Simulation summary

formula & space group & case & measured & functional & remark & result \\
\hline
1T-TiSe2 & - & - & a = 3.54 Å, density = 5.26 g/cm³ (hexagonal) & PBE+D3(BJ) & - & lattice constant a 3.482 Å; lattice constant c 5.862 Å; density 5.552 g/cm³; mean distance to the nearest neighbour 2.540 Å; mean spacing of the layers 5.862 Å \\
Cs2TiPCl(11-20) & P-6m2, No. 187 & slab thickness = 6.4 Å & - & hybrid DFT (HSE06) & doubtful: this k-mesh is coarse for a metal & ionization potential 3.39 eV \\
hafnium molybdenum nitride (HfMoN2) & P-6m2, No. 187 & (11-20)-oriented surface, slab thickness = 6.0 Å & - & DFT-PBEsol & - & calculated band gap 0.00 eV \\
gallium aluminum indium phosphide (Ga2AlInP4) & Pm, No. 6 & - & - & GFN1-xTB (tight binding) & - & volume 22.9 Å³ per atom \\
Sn2CGe(11-20) & R3m, No. 160 & slab thickness = 7.8 Å & - & PBE+D3(BJ) & - & electron affinity 4.05 eV \\
stage-1 LiC6 & - & - & - & GFN1-xTB (tight binding) & - & density of states within about 0.4 eV of the Fermi level 0.194 states/eV per atom \\
ordered Ga0.5Al0.5P & Pmc21, No. 26 & - & - & DFT-PBEsol & - & shear modulus (Hill average) 47.73 GPa; Young's modulus (Hill average) 120.8 GPa \\
CsKSe & F-43m & - & - & WC & - & mean electron effective mass 0.40 electron masses \\
zirconium titanium molybdenum nitride (Zr3Ti10Mo2N15) & P1, No. 1 & short dopant–dopant distance & - & DFT-PBEsol & doubtful: the reference from which the result counts may be unsound & interaction energy of the pair (negative for attraction) 0.095 eV \\
B2NP & R3m, No. 160 & - & - & HSE06@PBE & - & calculated band gap 1.15 eV \\
tantalum niobium vanadium oxide (TaNbV2O10) & P4, No. 75 & nitrogen substitutional on oxygen (site 4 of 4), 1 of 20 replaced & - & DFT-PBE & doubtful: it includes the strain energy of another functional's geometry & substitution energy 5.08 eV \\
MoP & P-6m2 & (11-20) surface, 4.8 Å film & - & PET-OMAD-S (machine-learned potential) & - & surface energy 2.49 J/m² \\
ordered Si0.5Ge0.5C & P31m, No. 157 & - & - & WC & - & calculated band gap 0.73 eV \\
ZrTaS2Se2 & Pm, No. 6 & - & - & DFT (LDA) & - & density of states within about 0.2 eV of the Fermi level 0.385 states/eV per atom \\
CdGePAs & R3m, No. 160 & selenium substitutional on arsenic, 1 of 7 replaced & - & DFT (LDA) & doubtful: it includes the strain energy of another functional's geometry & substitution energy -0.91 eV \\
scandium titanium nitride (ScTi3N4) & Pm-3m, No. 221 & - & - & DFT-PBEsol & - & density of states within about 0.4 eV of the Fermi level 0.376 states/eV per atom \\
zinc-blende InP & F-43m & - & a = 5.869 Å (cubic) & DFT-PBE & - & lattice constant a 5.954 Å \\
C54 TiSi2 & - & - & formation enthalpy = -170 kJ/mol (give or take 0.029, by high-temperature calorimetry) & optB86b-vdW & doubtful: it includes the strain energy of another functional's geometry & formation energy -0.55 eV per atom \\
ordered PbSe0.5Te0.5(11-20) & R-3m, No. 166 & slab thickness = 6.6 Å & - & DFT-PBEsol & - & mean distance to the nearest neighbour 3.014 Å; distance between the film's outermost nuclei 4.507 Å; shortest distance between two atoms 2.954 Å \\
Fe2TeSO8F2 & C2, No. 5 & neutral oxygen self-interstitial, 28-atom simulation cell, with respect to the elemental phases & - & DFT-PBEsol & - & formation energy 1.78 eV \\
ScSb3Se2Te4 & - & neutral missing antimony atom (site 3 of 3) in a sheet, supercell of 20 atoms & - & hybrid DFT (HSE06) & doubtful & electron affinity 5.07 eV \\
Ga4TeSeS2 & Cm, No. 8 & 2D sheet, 1L & - & r2SCAN+D3(BJ) & - & formation energy -0.59 eV per atom \\
manganese zinc telluride (MnZnTe2) & R3m, No. 160 & (11-20)-oriented surface, slab thickness = 6.5 Å & - & DFT-PBEsol & not the ground state & largest spin moment on one atom 4.266 μB \\
ferroelectric LiNbO3 & R3c & N substituting for O, 1 in 24 & - & r2SCAN+D3(BJ) & - & net spin moment of the cell 1 μB; largest spin moment on one atom 0.634 μB \\